Calculated properties

We ran PBEsol+SOC on Pb1 Sn3 (I-42d, No. 122) and found that its cell volume per atom is 28.2 Å³/atom.
We ran GGA-PBEsol on ilmenite nickel titanate (remark: doubtful: two programs disagree under PBEsol) and found that its extinction coefficient k at 193 nm is 1.134.
We ran GGA-PBEsol on a Mn dopant on a Ga site (Mn_{Ga}) in InGaZnO₄ (IGZO) (R3m, No. 160) (1 in every 4 substituted) and found that its calculated largest spacing between adjacent energy levels near the Fermi level is 0.560 eV and its calculated highest occupied to lowest unoccupied eigenvalue gap is 0.560 eV. In experiments on undoped InGaZnO4 (R-3m), the band gap is 3.27 eV (powder, optical gap).
We ran PET-MAD-S 1.6+D3(BJ) (machine-learned potential) on a neutral Sb vacancy (V_{Sb}) (site 5 of 5) in Bi1 Sb5 Se2 Te7 (P3m1, No. 156) (45-atom simulation cell, with respect to the elemental phases) and found that its E_f is 1.59 eV.
We ran r²SCAN on a neutral Hf-on-Fe antisite (site 2 of 3) in Hf6Fe5Ni (Immm) (24-atom cell) and found that its D(E) averaged from about 0.4 eV below to about 0.4 eV above E_F is 0.787 states/eV per atom.
We ran HSE on Rb3NaRu2O8 (P-3m1) (remark: doubtful) and found that its calculated largest spacing between adjacent energy levels near the Fermi level is 2.442 eV.
When a Ru dopant on an Ir site (Ru_{Ir}) (next to 8 Fe and 4 Ni) in Fe4 Ir3 Ni1 (C2/m, No. 12) (1 in every 12 substituted) is calculated with HSE12s (remark: not the ground state), the D(E) averaged from about 0.4 eV below to about 0.4 eV above E_F is 0.394 states/eV per atom, the near-E_F spin polarization is -31.06 %, the total spin moment per cell is 67.18 μ_B and the highest spin moment of any atom is 3.588 μ_B.
We ran PET-OMat-S (machine-learned potential) on Rh substituting for Sc in thortveitite (Sc2Si2O7) (C2/m) (1 in 8) and found that its ΔE_sub is 8.38 eV.
We ran MS-B86bl on a Sb dopant on a Se site (Sb_{Se}) (site 2 of 3) in ordered ReS₀.₅Se₁.₅ (P-1, No. 2) (1 in every 18 substituted) (remark: doubtful: it includes the strain energy of another functional's geometry) and found that its ΔE_sub is 1.74 eV.
We ran LAK on a (110)-oriented Ba1 K1 Sb1 surface (F-43m, No. 216) (8.6 Å thick) and found that its electron affinity (EA) is 2.36 eV.
We ran vdW-DF2 on the (110) surface of ScRhPtZn (F-43m) (4.4 Å film) (remark: doubtful: it includes the strain energy of another functional's geometry) and found that its surface energy per unit area is 0.99 J/m2.
When InAl5P2As4 (P3m1) is calculated with RS-DDH, the calculated largest spacing between adjacent energy levels near the Fermi level is 1.291 eV and the calculated highest occupied to lowest unoccupied eigenvalue gap is 1.291 eV.
When a Ge dopant on a Si site (Ge_{Si}) in orthorhombic copper zinc silicon sulfide (1 in every 4 substituted) is calculated with GGA-PBEsol, the ΔE_sub is 0.89 eV.
When Co3 Cu1 Nb1 Ta1 (R3m, No. 160) is calculated with r²SCAN, the D(E) averaged from about 0.4 eV below to about 0.4 eV above E_F is 1.240 states/eV per atom.
We ran PET-MAD-S 1.6 (machine-learned potential) on a (110)-oriented Se4 Zr3 surface (C2/m, No. 12) (10.4 Å thick) and found that its surface energy per unit area is 0.77 J/m2.
We ran HSE on a (11-20)-oriented As1 F6 In1 surface (R-3, No. 148) (7.6 Å thick) and found that its surface energy per unit area is 0.06 J/m2.
When Au substituting for Ni in Mg2Ni3B (R-3m) (1 in 12) is calculated with GGA-PBEsol, the ΔE_sub is 0.24 eV.
We ran r²SCAN on a (10-10)-oriented Co1 Cu4 Pt1 surface (P-3m1, No. 164) (4.5 Å thick) and found that its surface energy per unit area is 1.85 J/m2.
We ran HSE03 on neutral antisite Cu on the Ni sublattice (Cu_{Ni}) (next to 2 Cu and 10 Ni) in Cu3 Ni8 (C2/m, No. 12) (33-site supercell) and found that its total spin moment per cell is 18.5 μ_B and its highest spin moment of any atom is 0.967 μ_B.
We ran GGA-PBEsol on Cu4 Hf1 Si4 Ti2 (Imm2, No. 44) and found that its D(E) averaged from about 0.4 eV below to about 0.4 eV above E_F is 0.510 states/eV per atom and its energy relative to the composition-weighted average of Hf₃Cu₄Si₄ and Ti₃Cu₄Si₄ in their Immm forms is 10.31 meV/atom.
We ran GGA-PBEsol on Hf1 Te6 Ti2 Zr1 (Pm, No. 6) and found that its cell volume per atom is 25.2 Å³/atom.
When a (110)-oriented Ag1 La1 Mg1 Y1 surface (P4mm, No. 99) (7.9 Å thick) is calculated with MS-PBEl, the work function φ is 3.18 eV.
When a (10-10)-oriented Pt1 Sc3 Si2 Zn3 surface (P-62m, No. 189) (16.9 Å thick) is calculated with r²SCAN+SOC (remark: doubtful: it includes the strain energy of another functional's geometry), the surface energy per unit area is 1.62 J/m2.
We ran GGA-PBEsol on a (100)-oriented orthorhombic silver indium selenide surface (14.6 Å thick) and found that its surface energy per unit area is 0.30 J/m2.
When a Sn dopant on a Ga site (Sn_{Ga}) (site 2 of 6) in a sheet of Ga6 Se1 Te5 (1 in every 18 substituted) is calculated with r²SCAN, the lattice parameter a is 4.116 angstrom, the lattice parameter b is 23.39 angstrom, the thickness between the outermost atoms is 5.327 angstrom, the average bond length at the dopant site (4 nearest neighbors) is 2.772 angstrom and the change in the in-plane area per atom is 1.633 %.
When Cu1 Fe1 Pd3 (Cmcm, No. 63) is calculated with GGA-PBEsol, the calculated bandgap is 0.00 eV.
When a (100)-oriented Au1 Ni1 Sn3 surface (P2₁/c, No. 14) (13.1 Å thick) is calculated with DFT-LDA (remark: doubtful), the D(E) averaged from about 0.2 eV below to about 0.2 eV above E_F is 0.448 states/eV per atom.
We ran r²SCAN+D3(BJ) on a Se dopant on a S site (Se_{S}) (6-fold site) in Bi3 S2 Te1 (P-3m1, No. 164) (1 in every 12 substituted) and found that its ΔE_sub is 0.16 eV.
When a (100)-oriented Cu2 Ni1 Rh1 surface (I-4m2, No. 119) (5.5 Å thick) is calculated with HSE, the D(E) averaged from about 0.2 eV below to about 0.2 eV above E_F is 0.235 states/eV per atom, the near-E_F spin polarization is 9.10 % and the highest spin moment of any atom is 1.174 μ_B.
When a sheet of CdHgTe2 is calculated with AM05, the ionization potential is 5.28 eV.
We ran GGA-PBEsol on Al3 Pt2 Sr2 (C2/m, No. 12) and found that its bulk modulus B_0 is 74 GPa.
We ran GGA-PBEsol on neutral antisite Sc on the Cu sublattice (Sc_{Cu}) in Cu4 P2 Sc1 (P4₂/mnm, No. 136) (28-atom simulation cell, with respect to the elemental phases) and found that its E_f is -0.12 eV.